At the PBE+D3(BJ) level, zincblende gallium bismuthide in #216 shows a near-Fermi-level density of states (DOS, window half-width ≈ 0.2 eV) of 0.116 states/eV per atom.

At the LDA (VWN) level, the (110) surface plane of Sc2ZnAl in #225 (9.4 Å thin film) (remark: doubtful) shows a near-Fermi-level density of states (DOS, window half-width ≈ 0.2 eV) of 0.915 states/eV per atom.

At the rev-vdW-DF2 level, the (11-20) surface plane of AgCu2Sn in #187 (6.1 Å thin film) (remark: doubtful: the cells may differ in a second way, such as a distortion that only some of them made, so their differences needn't come from the stated change) shows a near-Fermi-level density of states (DOS, window half-width ≈ 0.2 eV) of 0.451 states/eV per atom.

According to DFT-r2SCAN, the (010) surface plane of W2MoCrN4 in #8 (7.1 Å thin film) has a near-Fermi-level density of states (DOS, window half-width ≈ 0.2 eV) of 0.403 states/eV per atom, an electron spin polarization in an energy window around E_F of 13.92 % and a maximum local spin moment of 1.914 Bohr magnetons.

At the DFT-PBE level, TiPd2Te4Se2 in #156 shows a near-Fermi-level density of states (DOS, window half-width ≈ 0.2 eV) of 0.510 states/eV per atom.

At the DFT-PBE level, TiCoCu2 in Pmmm shows a near-Fermi-level density of states (DOS, window half-width ≈ 0.2 eV) of 0.641 states/eV per atom, a Fermi velocity averaged over the Fermi surface of 3.080 10⁵ m/s, an electron spin polarization in an energy window around E_F of -23.32 % and a maximum local spin moment of 0.738 Bohr magnetons.

At the DFT (LDA) level, the (110) surface of B2 RuAl in Pm-3m (12.5 Å film) shows a near-Fermi-level density of states (DOS, window half-width ≈ 0.2 eV) of 0.890 states/eV per atom.

According to DFT (LDA), the (11-20) surface of MoN in P63/mmc (5.7 Å film) has a near-Fermi-level density of states (DOS, window half-width ≈ 0.2 eV) of 0.571 states/eV per atom.

At the DFT (LDA) level, CoNi in #166 shows a near-Fermi-level density of states (DOS, window half-width ≈ 0.2 eV) of 1.104 states/eV per atom, a Fermi velocity averaged over the Fermi surface of 3.370 10⁵ m/s, an electron spin polarization in an energy window around E_F of -69.94 % and a maximum local spin moment of 1.542 Bohr magnetons. In experiments on CoNi (alloy, Fm-3m), the ordered moment is 1.8 μB (for Co, neutron diffuse scattering).

At the DFT-PBE level, hcp aluminum shows a near-Fermi-level density of states (DOS, window half-width ≈ 0.2 eV) of 0.413 states/eV per atom and a Fermi velocity averaged over the Fermi surface of 15.13 10⁵ m/s.

At the DFT (LDA) level, TiGeSi in Fdd2 shows a near-Fermi-level density of states (DOS, window half-width ≈ 0.2 eV) of 0.372 states/eV per atom.

According to DFT-PBE, a slab cut parallel to the (0001) plane of Nb2Mn (roughly 11 Å in thickness, a {111} face of the cubic parent, outermost niobium substituted with tantalum) has a near-Fermi-level density of states (DOS, window half-width ≈ 0.2 eV) of 1.008 states/eV per atom.

According to DFT-PBE, a slab cut parallel to the (001) plane of WMo (roughly 9 Å in thickness, a {110} face of the cubic parent, outermost molybdenum substituted with ruthenium) has a near-Fermi-level density of states (DOS, window half-width ≈ 0.2 eV) of 1.074 states/eV per atom.

At the WC level, the (100) surface plane of TiNbO4 in #65 (10.0 Å thin film) shows a near-Fermi-level density of states (DOS, window half-width ≈ 0.2 eV) of 0.453 states/eV per atom.

According to DFT-PBE, the (100) surface plane of Rh3Ni2 in #12 (11.3 Å thin film) has a near-Fermi-level density of states (DOS, window half-width ≈ 0.2 eV) of 1.909 states/eV per atom, an electron spin polarization in an energy window around E_F of -8.62 % and a maximum local spin moment of 0.518 Bohr magnetons.

According to DFT-PBE, a slab cut parallel to the (001) plane of CoNiGeSi (approximately 9 Å thick, indexed in the unit cell of the ordered structure) has a near-Fermi-level density of states (DOS, window half-width ≈ 0.2 eV) of 0.492 states/eV per atom.

According to DFT-PBEsol, the (010) surface plane of MnFeCo2 in #44 (8.0 Å thin film) (remark: doubtful) has a near-Fermi-level density of states (DOS, window half-width ≈ 0.2 eV) of 0.967 states/eV per atom.

According to DFT-r2SCAN, Ag2NiSn in #31 has a near-Fermi-level density of states (DOS, window half-width ≈ 0.2 eV) of 0.435 states/eV per atom.

At the DFT-PBE level, the (0001) surface of C40 VSi2 in P6222 (10.6 Å film) shows a near-Fermi-level density of states (DOS, window half-width ≈ 0.2 eV) of 0.609 states/eV per atom, an electron spin polarization in an energy window around E_F of -6.27 % and a maximum local spin moment of 1.038 Bohr magnetons.

According to PBE+D3(BJ), a 2D sheet of TiSSe in #156 (2-layer-thick film) has a near-Fermi-level density of states (DOS, window half-width ≈ 0.2 eV) of 0.242 states/eV per atom.

At the DFT-PBE level, the (100) surface plane of TiMoC in #119 (8.5 Å thin film) shows a near-Fermi-level density of states (DOS, window half-width ≈ 0.2 eV) of 0.814 states/eV per atom.

At the DFT-PBE level, the (010) surface plane of FeB-type YNi in #62 (8.1 Å thin film) shows a near-Fermi-level density of states (DOS, window half-width ≈ 0.2 eV) of 0.751 states/eV per atom.

According to DFT-r2SCAN, the (110) surface plane of B2 TmZn (4.9 Å thin film) has a near-Fermi-level density of states (DOS, window half-width ≈ 0.2 eV) of 1.696 states/eV per atom, an electron spin polarization in an energy window around E_F of -66.00 % and a maximum local spin moment of 1.406 Bohr magnetons.

At the DFT-PBEsol level, the (100) surface plane of KCo2SbAs in #107 (3.8 Å thin film) shows a near-Fermi-level density of states (DOS, window half-width ≈ 0.2 eV) of 1.339 states/eV per atom.